Within the Bethe-Salpeter equation for an X-ray absorption spectrum (on r2SCAN's bands), CAsOF₇ (P1̄, no. 2) is found to have a cross-section at the first peak of the C K edge by the Bethe-Salpeter equation of 9.90 Mb. Within r2SCAN, AlAs is found to have a mean linear thermal expansion at 300 K in the full quasi-harmonic approximation by r2SCAN of 4.6 10⁻⁶/K and a share of the positive part of the expansion at 300 K that modes with a negative Grüneisen parameter cancel, by r2SCAN of 20 %. As measured, it has a linear thermal expansion coefficient of 5.2 10⁻⁶/K (300 K). Within r2SCAN, the (321) surface of Nb6IrSi (Pm-3) is found to have a work function of 3.84 eV. Within PBEsol, the (112̄1) surface of IrTaB₂ (P6̄m2, no. 187) is found to have a work function of 4.33 eV. HgAg₂SiO₄ (Fmm2, no. 42) was studied in r2SCAN, where its volume equals 14.4 Å³ per atom. Within r2SCAN, Mg6NiPd5 (P-3m1) is found to have a ratio of the second-greatest to the greatest of the three principal plasma energies of 0.99, a share of sunlight that a flat surface absorbs of 26 %, a transmittance of daylight through a film 10 nm thick of 40 %, a plasmonic quality −ε1/ε2 at 633 nm of 1.10, a reflectance at 633 nm of 70 % and a contrast of the reflectance between polarisations at 633 nm of 1 points. MgHf4Al4C7 (P-3m1) was studied in r2SCAN, where its formation energy equals -0.58 eV per atom. Ba₂Ge (Pnma, no. 62) was studied in r2SCAN, where its volume equals 39.0 Å³ per atom. In the lab, it shows a volume of 38.42 Å³/atom (diffraction). Within r2SCAN, ScAgTe₂ (R3̄m, no. 166) is found to have a shear modulus of 17 GPa and a Young's modulus of 46 GPa. ZrTeSe₂ (P2₁/m, no. 11) was studied in r2SCAN+rVV10, where its formation energy equals -1.07 eV per atom. Within r2SCAN, IrSr₂O₃ (Immm, no. 71) is found to have a volume of 15.1 Å³ per atom. The (221) surface of InZn₂Ti (P4/mmm, no. 123) was studied in r2SCAN, where its surface energy equals 1.49 J/m².